DFT results

Crystal; Space group; Case; experiment; Theory; Remark; Result
tetragonal HfGaAl; P4/nmm; (001) facet, slab thickness = 7.0 Å; -; r²SCAN; -; electronic DOS in a window of about ±0.2 eV centered on the Fermi energy 0.816 states/eV per atom
Ti2IrPdCu2Al2; P-4m2; Au substituting for Pd, 1 in 4; -; PBEsol; -; electronic DOS in a window of about ±0.4 eV centered on the Fermi energy 0.519 states/eV per atom
Y3In4; R-3; Zn substituting for In (8-fold site), 1 in 16; -; r2SCAN+SOC; -; electronic DOS in a window of about ±0.4 eV centered on the Fermi energy 0.597 states/eV per atom
tetragonal RuAl2; I4/mmm; Cd atom occupying an Al lattice site, 1 out of 32; -; vdW-DF-cx; -; ΔE_sub 2.0 eV
tetragonal RhCo3; P4/mmm; (110) facet, slab thickness = 7.2 Å; -; PBEsol; -; surface energy 2.7 J/m²
Ti9ZnIn2; P4/mmm; neutral Zn-on-In antisite, 24-atom cell; -; r²SCAN; -; electronic DOS in a window of about ±0.4 eV centered on the Fermi energy 1.189 states/eV per atom
tetragonal Al2PAs; I-42d; -; -; PBEsol; -; "hole effective mass (harmonic mean over directions) 0.290 mₑ; VRH shear modulus G 42.54 GPa; Young's modulus (Voigt–Reuss–Hill average) 108.3 GPa; second-order elastic constant C11 117.7 GPa; second-order elastic constant C12 60.13 GPa"
rhombohedral YSc6InN8; R3m; neutral N vacancy (site 1 of 8), 48-atom cell, μ_i = μ_i(pure element); -; MACE-MPA-0 (machine-learned potential); -; formation enthalpy 3.3 eV
GaAl2N2P; P3m1; -; -; PBEsol; -; electronic DOS in a window of about ±0.4 eV centered on the Fermi energy 0.105 states/eV per atom
monoclinic In5As3Sb2; C2/m; (001) facet, slab thickness = 13.1 Å; -; r²SCAN; -; electronic DOS in a window of about ±0.2 eV centered on the Fermi energy 0.387 states/eV per atom
hexagonal Ta4SnC2P; P-6m2; (11-20) facet, slab thickness = 4.9 Å; -; WC; -; work function Φ 3.8 eV
rhombohedral Ti2Pt3Cu3; R32; -; -; EAM (force field); -; volume 14 A^3/atom
monoclinic Ge3C4; Cm; Si atom occupying a Ge lattice site (site 4 of 6), 1 out of 18; -; r2SCAN+SOC; -; electronic DOS in a window of about ±0.4 eV centered on the Fermi energy 0.153 states/eV per atom
orthorhombic Pb3SnSe4; Pmn21; neutral Pb antisite on the Se site (site 3 of 3), 32-atom cell, μ_i = μ_i(pure element); -; HSE06; doubtful: it includes the strain energy of another functional's geometry; formation enthalpy 2.8 eV
orthorhombic CsNa2Bi; Pmmn; neutral Cs vacancy, 32-atom cell, μ_i = μ_i(pure element); -; HSE06; doubtful: it includes the strain energy of another functional's geometry; formation enthalpy 1.9 eV
orthorhombic InGaNAs; Pmc21; (110) facet, slab thickness = 6.6 Å; -; HSE06; -; calculated bandgap 1.6 eV
Mg2InBi; Pmmn; (100) surface, 10.6 Å film; -; r²SCAN; doubtful: the cells may differ in a second way, such as a distortion that only some of them made, so their differences needn't come from the stated change; electronic DOS in a window of about ±0.2 eV centered on the Fermi energy 0.406 states/eV per atom
tetragonal IrIn5; I4/mcm; neutral interstitial B, cell size N_atoms = 24; -; TM; -; electronic DOS in a window of about ±0.4 eV centered on the Fermi energy 0.285 states/eV per atom
Sr2FeAlO6; P4/mmm; Ge substituting for Al, 1 in 4; -; MS0; -; max. atomic spin moment m_s 2.844 μ_B
V2Mo2Ge3Si5; Amm2; Hf substituting for V (next to 3 Ge and 7 Si), 1 in 6; -; r²SCAN; -; electronic DOS in a window of about ±0.4 eV centered on the Fermi energy 0.321 states/eV per atom
LaAu2GaSn; P4/nmm; (100) surface, 4.5 Å film; -; HISS+SOC; -; work function Φ 3.7 eV
trigonal LiBaAlF6; P312; (11-20) facet, slab thickness = 10.3 Å; -; SCAN+rVV10; -; calculated smallest valence-to-conduction band gap at the same k-point 6.847 eV
MoN; P63/mmc; Na substituting for Mo (site 1 of 2), 25% Na; -; PBEsol; -; electronic DOS in a window of about ±0.4 eV centered on the Fermi energy 0.199 states/eV per atom
Al2NP; Pmc21; (110) surface, 12.0 Å film; -; HSE06; -; conduction band minimum below the vacuum level 3.4 eV
orthorhombic Ti4N3; Cmmm; W atom occupying a Ti lattice site (5-fold site), 1 out of 16; -; BEEF-vdW; doubtful: it includes the strain energy of another functional's geometry; ΔE_sub 2.8 eV
tetragonal In2Ga2BAs5; I-4m2; Te atom occupying a B lattice site, 1 out of 5; -; PBEsol; doubtful; ΔE_sub -1.8 eV
tetragonal lanthanum orthovanadate; -; Zn atom occupying a vanadium lattice site, 1 out of 6; undoped LaVO4 (monoclinic monazite, P21/c): band gap 3.5 eV (powder); DD-RSH-CAM; -; "calculated maximum gap around the Fermi energy 2.903 eV; calculated E_LUMO − E_HOMO 0.000 eV; net spin magnetisation per cell 3 μ_B; max. atomic spin moment m_s 0.704 μ_B"
L12 VPd3; -; (111) facet, slab thickness = 4.4 Å; -; PBEsol; doubtful; work function Φ 5.2 eV
TaN; P-62m; Ag substituting for Ta (3-fold site), 1 in 18; -; LDA; -; electronic DOS in a window of about ±0.4 eV centered on the Fermi energy 0.205 states/eV per atom
tetragonal TiSiSb; P4/nmm; (100) facet, slab thickness = 10.8 Å; -; vdW-DF-cx; doubtful: it includes the strain energy of another functional's geometry; surface energy 1.7 J/m²
Cs2GeCl5I; I4mm; -; -; r²SCAN; -; "a 7.700 angstrom; c 10.07 angstrom; ρ_calc 3.573 g cm⁻³; ⟨d_NN⟩ 2.676 angstrom; mean Cl NN distance 2.322 angstrom"
In5S8; I-4m2; Ge substituting for In (4-fold site), 1 in 10; -; HSE06; -; ΔE_sub 0.3 eV